Calculated properties

At the PET-MAD-S 1.6 (machine-learned potential) level, Zr substituting for Ti (3-fold site) in Ti4W4C5 (R3m) (1 in 8) shows a substitution energy of 0.5 eV. According to MACE-MPA-0 (machine-learned potential), V₂CoNi₂Si₄ (I4mm, tetragonal) has a cell volume per atom of 14 Å^3/atom. According to r2SCAN, a substitutional Mn impurity at the Mg site in MgLa₃Bi₅ (P6₃/mcm, hexagonal) (1-in-4 replacement) has an electronic density of states near the Fermi level (within about 0.4 eV) of 0.533 states/eV per atom, a spin polarization near E_F of 7.51 %, a net μ_spin per cell of 3.047 μ_B and a maximum spin magnetic moment on a single atom of 4.171 μ_B. According to r2SCAN, Ag3AuAl4O8 (Imm2) has an average nearest-neighbor distance around Au (CN = 2) of 2.086 Å. According to r2SCAN, a substitutional Cd impurity at the In site (site 2 of 4) in In₄GaAlSb₆ (C2, monoclinic) (1-in-12 replacement) (remark: doubtful: the cells may differ in a second way, such as a distortion that only some of them made, so their differences needn't come from the stated change) has a substitution energy of 0.0 eV. At the r2SCAN level, a substitutional Al impurity at the B site in B27-TiB (1-in-16 replacement) shows an electronic density of states near the Fermi level (within about 0.4 eV) of 0.495 states/eV per atom. At the PET-OMAD-S (machine-learned potential) level, Sc₂InN (Cmcm, orthorhombic) (remark: without LO-TO splitting) shows a highest optical phonon frequency at Γ of 479 cm-1. At the PBEsol level, MgZnSe₂ (Pmn2₁, orthorhombic) shows a Hill shear modulus of 20.23 GPa, a VRH Young's modulus of 54.09 GPa, a polycrystalline Poisson's ratio ν (Hill average) of 0.337, a polycrystalline longitudinal elastic wave velocity v_l of 4.400 km/s and a polycrystalline transverse sound velocity of 2.182 km/s. According to r2SCAN, HfTi₂N (Cmmm, orthorhombic) has a cell volume per atom of 15 Å^3/atom. At the r2SCAN level, neutral interstitial Al in Sc₁₂TiAl₃ (P4/mmm, tetragonal) (32 atoms per supercell) shows a displacement d_max of the most displaced host atom of 0.730 Å. According to r2SCAN+rVV10, the (101) surface of Zr4NiGa (P4/mcc) (6.1 Å film) has a theoretical bandgap of 0.0 eV. At the r2SCAN+D4 level, a neutral interstitial Li atom in As₂SSe₂ (R3̄m, rhombohedral) (35-atom simulation cell, with respect to the elemental phases) (remark: doubtful: it includes the strain energy of another functional's geometry) shows a defect formation enthalpy ΔH_f of -0.9 eV. According to r2SCAN, a substitutional Li impurity at the Pd site in Y₃Pd₂Zn (P4/mmm, tetragonal) (1-in-8 replacement) has a substitution energy of 1.8 eV. According to HSE06, InGaAlAs3 (P3m1) has an E_f of -0.5 eV atom⁻¹. At the DD-r2SCANH level, cotunnite-type EuCl₂ shows a theoretical width of the largest electronic gap close to E_F of 3.856 eV, a theoretical gap between the highest occupied and lowest unoccupied levels of 3.856 eV and a maximum spin magnetic moment on a single atom of 6.947 μ_B. At the vdW-DF2 level, Ce2O2S (P-3m1) shows an electronic density of states near the Fermi level (within about 0.2 eV) of 1.830 states/eV per atom, a spin polarization near E_F of 92.45 % and a maximum spin magnetic moment on a single atom of 0.889 μ_B. According to r2SCAN, the (110) face of CoPtNi₂Al₄ (P4mm, tetragonal) (slab thickness = 4.1 Å) has a net magnetization of 0.2 μ_B/atom. At the SevenNet-0 (machine-learned potential) level, a substitutional Se impurity at the Sb site (site 3 of 3) in Ga₄AlAs₂Sb₃ (Cm, monoclinic) (1-in-9 replacement) shows a substitution energy of -0.8 eV. According to PBEsol, TiVWMn (F4̄3m, cubic) has an E_f of -0.1 eV atom⁻¹. According to HSE06, AuGa (Pnma, orthorhombic) (remark: doubtful: it relaxed to a cell whose proportions differ from the given one's by over 8%) has an electronic density of states near the Fermi level (within about 0.4 eV) of 0.219 states/eV per atom. At the r2SCAN level, a substitutional Cd impurity at the Ga site in Au₉Ga₂Bi (P6/mmm, hexagonal) (1-in-6 replacement) (remark: doubtful) shows a substitution energy of 0.4 eV. According to MACE-MPA-0 (machine-learned potential), Pd₉SnPb₂ (P3̄m1, trigonal) has an E_f of -0.4 eV atom⁻¹. At the TASK level, a substitutional Pd impurity at the Ir site in Cs₂KIrBr₆ (Fm3̄m, cubic) (1-in-4 replacement) shows a net μ_spin per cell of 1.001 μ_B and a maximum spin magnetic moment on a single atom of 0.545 μ_B. In experiments on Mg0.25Zn0.75O (alloy, wurtzite, P63mc), the band gap is 3.8 eV (film, 300 K, optical absorption). According to HSE06, the (010) face of MgZn₃O₄ (P2₁/m, monoclinic) (slab thickness = 6.0 Å) has a theoretical bandgap of 2.0 eV.